DFT results

Formula  Symmetry  Method  Result  measured
lutetium tantalate  #11  r2SCANh  theoretical energy band gap 4.13 eV  -
B$_{2}$MoNb$_{2}$  #65  PBE  formation energy -0.62 eV per atom  -
C$_{2}$CdCs$_{2}$O$_{6}$  #166  HSE06  theoretical E$_{g}$^dir 4.63 eV; density ρ 4.41 g/cc; energy above the lowest-energy combination of other phases 34 meV per atom  -
AlLa$_{3}$  #63  r²SCAN  magnetic moment per atom 0.00 μB per atom  -
Hf$_{6}$N$_{7}$U$_{2}$  #225  r²SCAN  density ρ 13.92 g/cc; energy above the lowest-energy combination of other phases 127 meV per atom; crystal binding energy relative to isolated atoms 7.14 eV per atom; Fermi-level density of states 0.60 per eV per atom  -
NaSe$_{4}$Tl$_{2}$V  #121  HSE06  theoretical energy band gap 0.00 eV  -
Cs2TlInF6  C2/m  r²SCAN  density ρ 5.51 g/cc; energy above the lowest-energy combination of other phases -10 meV per atom; crystal binding energy relative to isolated atoms 3.89 eV per atom  -
cobalt(II) fluoride  #225  r2SCAN+rVV10  V/N 10.1 Å³ per atom  CoF2 (P42/mnm): volume = 11.69 Å³/atom (diffraction)
BaZnBiAs  I4/mmm  r²SCAN  magnetic moment per atom 0.00 μB per atom  -
NOTe$_{2}$Th$_{2}$  #71  r2SCAN+rVV10  density ρ 8.88 g/cc; energy above the lowest-energy combination of other phases 39 meV per atom; crystal binding energy relative to isolated atoms 6.56 eV per atom  -
Li$_{2}$O$_{4}$TiZn  #4  r²SCAN  V/N 11.2 Å³ per atom  -
TaTc2Si  Cmcm  r²SCAN  formation energy -0.52 eV per atom  -